Calculated properties

With DD-r²SCANH, we obtain for C₄CoCsO₄ (I-4, No. 82) (-0.5% biaxial strain parallel to (001)) a calculated min. direct gap of 6.929 eV. With DFT-HSE06, we obtain for CaK₂Se₂ (P-3m1, No. 164) a calculated min. direct gap of 3.079 eV and a directional harmonic mean hole mass ⟨1/m_h*⟩⁻¹ of 2.346 m_e. Calculations on Cd3ZnSe2Te2 (R3m) with DFT-HSE06 yield a calculated min. direct gap of 1.166 eV. Calculations on tin(IV) selenide (R-3m, No. 166) with HSE03 yield a calculated min. direct gap of 1.265 eV. In experiments on SnSe2 (CdI2 type, P-3m1), the smallest direct gap is 1.97 eV (single crystal, 77 K, allowed direct transitions, optical absorption edge). With DFT-HSE06, we obtain for MgO₁₆P₄Sn₂Zn (C2/m, No. 12) (-1.5% biaxial strain parallel to (001)) a calculated min. direct gap of 5.107 eV. Calculations on C28H24N2O4S4 (P-1) (at 0.5 GPa) with r²SCAN+D4 yield a calculated min. direct gap of 1.378 eV. Calculations on zinc-blende SiSn (-0.75% biaxial strain parallel to (111)) with GW (G₀W₀@r²SCAN) yield a calculated min. direct gap of 1.453 eV. Calculations on B₃RbS₅ (P1, No. 1) (at the lattice parameters of KB₃S₅) with r²SCAN50 yield a calculated min. direct gap of 6.265 eV. With PBEsol+D3, we obtain for Br₅ClCsInPb (P1, No. 1) a calculated min. direct gap of 2.862 eV. With r²SCAN+D3(BJ), we obtain for C6H4ClAs3 (P-1) a calculated min. direct gap of 1.434 eV. Calculations on C₁₆H₁₁BrO (P2₁/c, No. 14) (at p = 3 GPa) with DD-r²SCANH yield a calculated min. direct gap of 3.312 eV. Calculations on CdGaSSb (R3m, No. 160) ((11-20) in-plane biaxial strain of +3%, no out-of-plane cell relaxation) with DFT-r2SCAN yield a calculated min. direct gap of 0.148 eV. With GW (G₀W₀@HSE06), we obtain for GaBN2 (P3m1) a calculated min. direct gap of 5.337 eV. Calculations on Ba₃O₉Y₄ (R3, No. 146) (+2% biaxial strain parallel to (10-10)) with DFT-HSE06 yield a calculated min. direct gap of 4.852 eV. Experimentally, unstrained Ba3O9Y4 (R3) has a band gap of 5.59 eV (powder, diffuse reflectance). With r²SCAN0, we obtain for Ag₂As₂BaCa (P-3m1, No. 164) (uniaxial strain ε = -0.75% along [11-20]) a calculated min. direct gap of 1.410 eV. Calculations on Ge₂Si₇Sn₅ (R3m, No. 160) (at p = 2 GPa) with GW (G₀W₀@r²SCAN) yield a calculated min. direct gap of 0.605 eV. Calculations on As₃In₅P₂ (I-4m2, No. 119) (-0.8% biaxial strain parallel to (110)) with SOGGA11 (remark: doubtful: the gap is so narrow that the bands may be crossed or inverted) yield a calculated min. direct gap of 0.139 eV. Experimentally, As3In5P2 (alloy, F-43m) has a band gap of 0.79 eV (film, 77 K, photoluminescence). Calculations on Cu₄SSb₄Se₃Te₄ (Pm, No. 6) (-1% biaxial strain parallel to (001)) with HSE06+D3(BJ) yield a calculated min. direct gap of 0.932 eV. With DFT-HSE06, we obtain for Cs2Hg2S3 (C2/m) a calculated min. direct gap of 1.537 eV. With DFT-HSE06, we obtain for Cd₅Se₇Zn₂ (R3m, No. 160) (+0.5% biaxial strain parallel to (0001)) a calculated min. direct gap of 1.592 eV, a strain energy of 0.232 meV atom⁻¹ and an average in-plane stress (tensile positive) of 0.460 GPa. With DFT-HSE06, we obtain for BeHg₃S₄ (P-43m, No. 215) a calculated min. direct gap of 1.529 eV, a directional harmonic mean hole mass ⟨1/m_h*⟩⁻¹ of 0.861 m_e and a median energy of optical excitations of 6.022 eV. With DFT-HSE06, we obtain for Cu₂NaS₄V (P-42m, No. 111) (uniaxial strain ε = -1.2% along [110]) a calculated min. direct gap of 2.176 eV, a strain energy of 0.573 meV atom⁻¹ and a uniaxial stress σ (positive in tension) of -0.494 GPa. Calculations on Bi₂Sb₂SeTe₅ (Cm, No. 8) (applied [100]–[010] shear of +3%) with HSE06@PBE yield a calculated min. direct gap of 0.532 eV. With mBEEF, we obtain for Pb4CdSe3Te2 (R-3m) a calculated min. direct gap of 0.969 eV. With optB86b-vdW, we obtain for AlIn₃N₅Sc (R3m, No. 160) a calculated min. direct gap of 0.508 eV. Calculations on I₂Sr₂Te (P-3m1, No. 164) with DFT (LDA) yield a calculated min. direct gap of 3.088 eV. Calculations on C₄H₄Cl₂HgN₂O (P2₁/c, No. 14) (at p = 3 GPa) with HSE06+D3 yield a calculated min. direct gap of 4.228 eV and a directional harmonic mean hole mass ⟨1/m_h*⟩⁻¹ of 6.181 m_e. With DFT-r2SCAN, we obtain for CsScSe₂ (C2/c, No. 15) a calculated min. direct gap of 2.480 eV. Calculations on BeCd3S4 (I-42m) (+1% uniaxial strain along [110]) with DFT-PBEsol yield a calculated min. direct gap of 1.600 eV. Calculations on aluminium oxide (Pnma, No. 62) with mBEEF yield a calculated min. direct gap of 4.648 eV. Experimentally, Al2O3 (α, R-3c) has a band gap of 8.7 eV (single crystal). With GW (G₀W₀@r²SCAN), we obtain for Cd₂Hg₂S₂Se₃Zn (Cm, No. 8) (+1% biaxial strain parallel to (100)) a calculated min. direct gap of 0.859 eV. Calculations on Ag₂Ga₂S₅Zn (Cm, No. 8) (at the lattice parameters of Ag₂ZnIn₂S₅) with DFT-r2SCAN yield a calculated min. direct gap of 0.653 eV.